Simulation summary

scheelite ZrGeO$_{4}$(001) surface, 8.0 Å thick film | HSE06@PBE | electron affinity χ: 3.32 eV
wurtzite GaSb(11$\bar{2}$0) surface (P6$_{3}$mc, hexagonal), 12.9 Å thick film | LDA | electron affinity χ: 4.18 eV; vs experiment: GaSb (F-43m): electron affinity 4.06 eV (approximate value)
In3Ga2Al3P7N (Cm) | r²SCAN (remark: doubtful: it includes the strain energy of another functional's geometry) | formation energy: -0.46 eV per atom
TiNbN2 (P-6m2), (11-20) surface, 4.4 Å film | GGA-PBE | average DOS within approximately ±0.2 eV of the Fermi level: 0.620 states/eV per atom
PdPtBr$_{2}$Cl$_{2}$, nanosheet | GGA-PBEsol (remark: doubtful: the cell and its end members may not have kept one structure) | ΔE$_{mix}$ vs. isostructural 2D PdPtCl$_{4}$ and 2D PdPtBr$_{4}$: 0.827 meV atom⁻¹
MgZn$_{2}$S$_{3}$ (P3m1, trigonal), neutral Zn vacancy defect ($\mathrm{Vac_{Zn}}$) (site 1 of 2), 24-atom supercell under +1% (0001) biaxial strain ({111} of the parent cubic lattice) | LDA | average outward displacement of the defect's nearest neighbors: -0.027 angstrom | maximum host-atom displacement: 0.168 angstrom
In$_{3}$GaO$_{6}$ (R3, rhombohedral) | GGA-PBE | calculated largest gap near E$_{F}$: 1.166 eV | calculated E$_{gap}$ (HOMO-LUMO): 1.166 eV
Sb$_{2}$SeTe$_{2}$ (Pm, monoclinic) | HSE06 | calculated band-gap energy: 0.55 eV; vs experiment: Sb2SeTe2 (R-3m): band gap 0.34 eV (296 K, optical transmission)
ZrTi$_{3}$Si$_{8}$ (C222, orthorhombic), neutral Ti vacancy defect ($\mathrm{Vac_{Ti}}$) (site 1 of 2), 24-atom host supercell | GGA-PBE | average DOS within approximately ±0.4 eV of the Fermi level: 0.444 states/eV per atom
orthorhombic BaI$_{2}$(001) surface, 15.9 Å thick film | r²SCAN | E$_{vac}$ − E$_{VBM}$: 6.88 eV
WMoSi$_{4}$(010) surface (Cmmm, orthorhombic), 3.9 Å thick film | GGA-PBE | electron work function: 4.49 eV
diamond-cubic Ge(110) surface (Fd$\bar{3}$m, cubic), H-terminated 8.0 Å slab | GGA-PBEsol | calculated lowest direct bandgap: 1.163 eV